First-principles data

1. sulvanite-type Cu3TaSe4: hybrid DFT (HSE06) theoretical Eg (direct) 2.98 eV, theoretical Eg (with SOC) 2.39 eV [experimental value: band gap 2.43 eV (powder, optical absorption)]
2. CsNbB2O6 (space group Pmn21): hybrid DFT (HSE06) theoretical Eg (direct) 5.09 eV, theoretical Eg (with SOC) 4.81 eV
3. ZnInAl2AsSe4 (space group C2): hybrid DFT (HSE06) theoretical Eg (direct) 2.29 eV, theoretical Eg (with SOC) 2.20 eV
4. BaNdAlO4 (space group P212121): hybrid DFT (HSE06) (remark: 4f levels left out) theoretical Eg (direct) 5.86 eV
5. Pb2ZnSeF4 (space group Imm2): hybrid DFT (HSE06) theoretical Eg (direct) 2.88 eV, theoretical Eg (with SOC) 2.76 eV
6. YNbN2 (space group P63/mmc): HSEsol theoretical Eg (direct) 0.69 eV, theoretical Eg (with SOC) 0.16 eV, crystal density 7.41 g cm⁻³, decomposition energy (negative if stable) -19 meV/atom
7. alpha-B (space group R-3m): hybrid DFT (HSE06) theoretical Eg (direct) 2.50 eV [experimental value: B (amorphous): smallest direct gap 1.38 eV (film, from spectral dependence of imaginary permittivity, optical constants)]
8. Ag3Mg4In2AlS10 (space group C2): hybrid DFT (HSE06) theoretical Eg (direct) 2.45 eV, theoretical Eg (with SOC) 2.42 eV
9. CaSiF6 (space group Pn-3): hybrid DFT (HSE06) theoretical Eg (direct) 9.96 eV
10. monoclinic LaTaO4: hybrid DFT (HSE06) theoretical Eg (direct) 5.24 eV, theoretical Eg (with SOC) 5.08 eV, crystal density 7.79 g cm⁻³, decomposition energy (negative if stable) -54 meV/atom
11. Sr2BeAs2 (space group Ibam): r2SCAN+rVV10 theoretical Eg (direct) 1.24 eV
12. Cd6SnSe8 (space group F-43m): hybrid DFT (HSE06) theoretical Eg (direct) 0.91 eV
13. MgTe (space group Fm-3m): hybrid DFT (HSE06) theoretical Eg (direct) 3.09 eV, theoretical Eg (with SOC) 0.77 eV [experimental value: MgTe (F-43m): band gap 3.6 eV]
14. Na2ZnNiO4 (space group C2/c): hybrid DFT (HSE06) theoretical Eg (direct) 2.49 eV
15. Pb2GaNbO6 (space group R3): hybrid DFT (HSE06) theoretical Eg (direct) 3.99 eV, theoretical Eg (with SOC) 3.55 eV
16. α-Al2O3 (space group R-3c): hybrid DFT (HSE06) theoretical Eg (direct) 8.16 eV, crystal density 4.00 g cm⁻³, decomposition energy (negative if stable) -342 meV/atom [experimental value: band gap 8.8 eV (α, 300 K), density 4 g/cm³ (hexagonal)]